Computed values

| formula | space group | case | functional | volume [Å³/atom] | measured |
|---|---|---|---|---|---|
| Ni$_{8}$PdPtFe$_{2}$ | Pm, No. 6 | uniaxial [001] strain of -3% | PBE | 12 | - |
| NiLuC$_{2}$ | Amm2, No. 38 | - | PBEsol | 11 | - |
| NiCo$_{3}$Si$_{4}$ | R3, No. 146 | under an applied pressure of 3 GPa | LDA | 10 | - |
| wurtzite AlAs | P63mc | - | PBEsol | 23 | AlAs (F-43m): volume = 22.67 Å³/atom (diffraction) |
| ordered In$_{0.5}$Ga$_{0.5}$N | P3m1, No. 156 | - | r²SCAN | 14 | - |
| ZrSi | F-43m | at 12 GPa | PBE+SOC | 24 | ZrSi (Cmcm) at ambient pressure: volume = 17.49 Å³/atom (diffraction) |
| NiPd$_{2}$Si$_{6}$ | I4/mmm, No. 139 | - | PBE | 15 | - |
| Sr2ZrNbO6 | P4/mmm | at 6 GPa | PBEsol | 13 | - |
| SnCaO$_{3}$ | R$\bar{3}$, No. 148 | - | PBE | 14 | volume = 13.29 Å³/atom (diffraction) |
| Zr$_{4}$Hf$_{3}$N$_{7}$ | C2/m, No. 12 | ε$_{biax}$ = +2% in the (100) plane | PET-OMat-S (machine-learned potential) | 12 | - |
| SnCdO$_{2}$ | Cmc2$_{1}$, No. 36 | - | rVV10 | 16 | - |
| fluorite-type Ga$_{2}$Au | - | - | SevenNet-0 (machine-learned potential) | 20 | volume = 18.57 Å³/atom (diffraction) |
| ordered AlSe$_{0.75}$S$_{0.25}$ | P3m1, No. 156 | ε$_{biax}$ = +1.5% in the (0001) plane | PBE+D3(BJ) | 24 | - |
| CaSrHf2O6 | Pmm2 | - | PBE | 14 | - |
| SnSi$_{2}$Ge$_{3}$ | I$\bar{4}$m2, No. 119 | ε$_{biax}$ = +1% in the (001) plane | PBEsol | 24 | - |
| bcc Sb | - | - | r²SCAN | 27 | Sb (R-3m): volume = 30.20 Å³/atom (diffraction) |
| BN | P63/mmc | - | MACE-MPA-0 (machine-learned potential) | 5 | BN (F-43m): volume = 5.91 Å³/atom (diffraction) |
| PtRu$_{5}$ | Pmmn, No. 59 | ε$_{biax}$ = +0.75% in the (001) plane | r²SCAN | 14 | - |
| Cu | - | ε$_{biax}$ = -1% in the (001) plane | PET-OMAD-S (machine-learned potential) | 11 | unstrained Cu (Fm-3m): volume = 11.81 Å³/atom (diffraction) |
| VO$_{2}$ | I4/m, No. 87 | under an applied pressure of 5 GPa | PBE | 12 | VO2 (P21/c) at ambient pressure: volume = 9.79 Å³/atom (diffraction) |
| HfBaS$_{2}$ | R3m, No. 160 | - | PBEsol | 30 | - |
| Pt6GeSi2 | P-62m | -3% uniaxial strain along [11-20] | PET-OMat-S (machine-learned potential) | 15 | - |
| YAlO3 | R-3c | - | PBE | 10 | YAlO3 (P63/mmc): volume = 12.34 Å³/atom (diffraction) |
| rocksalt PbTe | - | ε$_{biax}$ = +1.6% in the (111) plane | GFN1-xTB (tight binding) | 30 | unstrained PbTe (Fm-3m): volume = 33.90 Å³/atom (diffraction) |
| cristobalite-type BPO4 | I-4 | - | PBE | 11 | volume = 10.38 Å³/atom (diffraction) |
| BiNaS$_{2}$ | R$\bar{3}$m, No. 166 | - | MACE-MPA-0 (machine-learned potential) | 24 | - |
| WTiO$_{5}$ | Pmn2$_{1}$, No. 31 | - | PBE | 14 | - |
| CuPt-ordered GaAlAs2 | R3m | - | SevenNet-0 (machine-learned potential) | 24 | - |
| La$_{2}$MgO$_{4}$ | I4/mmm, No. 139 | - | SevenNet-l3i5 (machine-learned potential) | 14 | - |
| zinc-blende GaP | F-43m | - | r²SCAN | 20 | volume = 20.24 Å³/atom (diffraction) |
| CSi7 | Pm | -4.5% uniaxial strain along [100] | PBE | 17 | - |
| CaCdMg$_{2}$Se$_{4}$ | Cm, No. 8 | - | SevenNet-l3i5 (machine-learned potential) | 30 | - |